DFT (PBEsol) predicts that pyrite NaO2 has an enthalpy of formation of -0.71 eV/atom. In experiments on NaO2 (Fm-3m), the formation enthalpy is -0.8989 eV/atom (298 K).
r2SCAN meta-GGA predicts that the (110) facet of Y-Nb-Ru compound Y3NbRu4 (P4/mmm, tetragonal) (9.3 Å slab) has a WF of 3.76 eV.
HSE06 hybrid DFT predicts that Cs2ZnSnTe2Se2 (C2, monoclinic) has a crystallographic density D_x of 4.879 g/cm^3, a mean nearest-neighbour distance of 2.858 angstrom, a lattice constant a of 11.55 angstrom, a unit-cell parameter b of 9.003 angstrom, a cell parameter along the c axis of 7.172 angstrom and a conventional-cell β of 128.0 deg.
r²SCAN-L predicts that the point defect v_H× (site 3 of 3) in NaH3O2 (Pbca, orthorhombic) (cell size N_atoms = 48) has a cell spin magnetic moment of 1 μB.
DFT (PBEsol) gives the point defect v_Al× (site 2 of 2) in ordered LaIn0.2Al0.8 (P4/mmm, tetragonal) (cell size N_atoms = 40) an electronic DOS in a window of about ±0.4 eV centered on the Fermi energy of 0.681 states/eV per atom.
r2SCAN meta-GGA gives francium lithium phosphide (FrLi2P) (Pmmn, orthorhombic) a volume per atom of 25.8 Å³ per atom.
optB88-vdW gives the point defect Co_Hf in hafnium sulfide (HfS3) (P2_1/m, monoclinic) (substitution level 1/8) (remark: doubtful: the moment doesn't fit the electron count, so bands are partly filled on this k-mesh) a cell spin magnetic moment of 0.860 μB and a maximum local spin moment of 0.488 μB.
r2SCAN meta-GGA gives the (110) facet of gold aluminum sulfide (AuAlS2) (P2/c, monoclinic) (9.4 Å slab) a CBM depth below vacuum of 4.76 eV.
r2SCAN meta-GGA gives the (110) facet of Au-Cu-Sn compound Au2CuSn4 (C2/m, monoclinic) (11.6 Å slab) an electronic DOS in a window of about ±0.2 eV centered on the Fermi energy of 0.404 states/eV per atom.
DFT (PBEsol) gives the point defect v_In× in zinc-blende InAs (F-43m, cubic) (cell size N_atoms = 32) (remark: doubtful) a cell spin magnetic moment of 0.333 μB and a maximum local spin moment of 0.023 μB.
DFT (PBEsol) gives the (010) surface of Sr3Al2Ge2 (Immm) (7.2 Å film) an electronic DOS in a window of about ±0.2 eV centered on the Fermi energy of 0.620 states/eV per atom.
r2SCAN meta-GGA gives iridium fluoride (IrF4) (Fdd2, orthorhombic) a volume per atom of 12.8 Å³ per atom.
r2SCAN meta-GGA predicts that lisiguangite (CuPtBiS3) has a theoretical E_g of 0.67 eV.
SCAN+rVV10 gives NbW2Ge2Si4 (I4mm) an electronic DOS in a window of about ±0.2 eV centered on the Fermi energy of 0.219 states/eV per atom.
DFT (PBEsol) gives the Ba-Rh-In compound BaRh2In5 (Immm, orthorhombic) a theoretical E_g of 0.00 eV.
rMS-RPBEl gives the (110) surface of MgZrPtPd (F-43m) (9.2 Å film) (remark: doubtful) an electronic DOS in a window of about ±0.2 eV centered on the Fermi energy of 0.633 states/eV per atom.
DFT (PBEsol) predicts that GeSi4C2 (Cm, monoclinic) has an electronic DOS in a window of about ±0.4 eV centered on the Fermi energy of 0.207 states/eV per atom.
HSE06 hybrid DFT gives the point defect As_S× in a sheet of SiAsS (36-atom simulation cell, with respect to the elemental phases) a ΔE_f of 1.95 eV.
HSE06 hybrid DFT predicts that the point defect Ca_Na in sodium silver phosphide (Na2AgP) (Cmcm, orthorhombic) (substitution level 1/16) (remark: doubtful: it includes the strain energy of another functional's geometry) has a substitution energy of -0.36 eV.
HSE06 hybrid DFT gives the (100) facet of Li2BaSiTe4 (I-42m, tetragonal) (11.2 Å slab) a surface energy σ of 0.28 J m⁻².
r2SCAN meta-GGA gives the point defect Pt_Li (10-fold site) in Li4OBr2 (I4/mmm, tetragonal) (substitution level 1/36) a cell spin magnetic moment of 1 μB and a maximum local spin moment of 0.519 μB.
r2SCAN meta-GGA predicts that the point defect Va_Pt× (site 1 of 5) in Ta-V-Pt compound TaVPt14 (P4/mmm, tetragonal) (cell size N_atoms = 32) has an average nearest-neighbor outward relaxation at the defect site of -0.037 angstrom and a greatest distance moved by any host atom of 0.062 angstrom.
HISS gives the point defect La_Y in yttrium gold silicide (YAuSi) (P6_3mc, hexagonal) (substitution level 1/8) an electronic DOS in a window of about ±0.4 eV centered on the Fermi energy of 0.291 states/eV per atom.
r2SCAN meta-GGA predicts that the (0001) surface of Fe2Ni7 (P-31m) (6.0 Å film) has a WF of 4.82 eV.
DFT-LDA predicts that Zn2GaNO2 (Cmc2_1, orthorhombic) (remark: doubtful: it includes the strain energy of another functional's geometry) has an enthalpy of formation of -1.40 eV/atom.
HSE06 hybrid DFT gives the point defect Mg_Si in rutile-type SiO2 (substitution level 1/16) a theoretical widest gap in the density of states around E_F of 7.068 eV and a theoretical ε(lowest unoccupied) − ε(highest occupied) of 0.000 eV. Experimentally, undoped SiO2 (P42/mnm) has an optical gap of 8.75 eV (single crystal, 290 K, optical absorption threshold).
HSE06 hybrid DFT predicts that the (100) facet of Cu2SiSSe2 (Cmc2_1, orthorhombic) (17.0 Å slab) has a CBM depth below vacuum of 3.35 eV.
DFT (PBEsol) gives the point defect Nb_W in B2 W0.5Mo0.5 (with 25% niobium) an electronic DOS in a window of about ±0.4 eV centered on the Fermi energy of 0.510 states/eV per atom.
PBEsol+DMFT predicts that a neutral Ti vacancy (site 1 of 2) in Ti2IrO5 (C2/m) (48-atom cell) has a largest persistent d-electron local moment in the paramagnet of 0.608 μB and a highest instantaneous on-site magnetic moment of the d electrons of 1.329 μB.
r²SCAN+SOC gives a neutral Au vacancy in Ba2Pd4AuSn3 (P-4m2) (40-atom cell, from the pure elements) a ΔE_f of 1.03 eV.
DFT (PBEsol) predicts that the (001) facet of thenardite-type Cd2SiO4 (14.8 Å slab) has a CBM depth below vacuum of 5.43 eV.
HSE06 hybrid DFT gives the point defect v_Zn× (site 3 of 3) in strontium zinc silicide (Sr4Zn3Si) (Pmm2, orthorhombic) (32-atom simulation cell, with respect to the elemental phases) (remark: doubtful: it includes the strain energy of another functional's geometry) a ΔE_f of 0.62 eV.